Computed values

Compound, Space group, Case, Functional, Remark, Highest optical phonon frequency at Γ [1/cm], experimental value
rock salt InP, "Fm-3m, no. 225", -, DFT (PBE), without LO-TO splitting, 153, "InP (zinc blende (B3), F-43m): highest zone-centre phonon 306.9 cm⁻¹ (confocal micro-Raman)"
L11 PtCu, "R-3m, no. 166", biaxially strained by +3% in the (0001) plane, r2SCAN meta-GGA, without LO-TO splitting, 242, -
PbCl2, "Fm-3m, no. 225", -, DFT (PBEsol), without LO-TO splitting, 177, -
zinc blende AlP, "F-43m, no. 216", biaxially strained by -1% in the (001) plane, DFT (PBEsol), without LO-TO splitting, 442, "unstrained AlP (zincblende, F-43m): zone-centre TO phonon 54.5 meV, or 440 cm⁻¹"
C40 TaSi2, -, -, DFT (PBEsol), without LO-TO splitting, 411, -
TiWC, "P3m1, no. 156", -, DFT (PBEsol), without LO-TO splitting, 689, -
hcp Re, -, biaxially strained by -1.2% in the (0001) plane, r2SCAN meta-GGA, without LO-TO splitting, 123, -
Cd2ZnTe3, I-4m2, -, DFT (PBEsol), without LO-TO splitting, 173, -
YTaO4, "I-4m2, no. 119", -, DFT (PBEsol), without LO-TO splitting, 708, "YTaO4 (C2/c): highest zone-centre phonon 825 cm⁻¹ (powder, Raman at room temperature)"
RbTlO2, R-3m, -, DFT (PBEsol), without LO-TO splitting, 411, -
rosiaite-type CaSb2O6, -, -, DFT (PBEsol), without LO-TO splitting, 648, -
beta-brass (CuZn), Pm-3m, "+2% biaxial strain in the (111) plane, other dimensions held", DFT (PBEsol), without LO-TO splitting, 205, -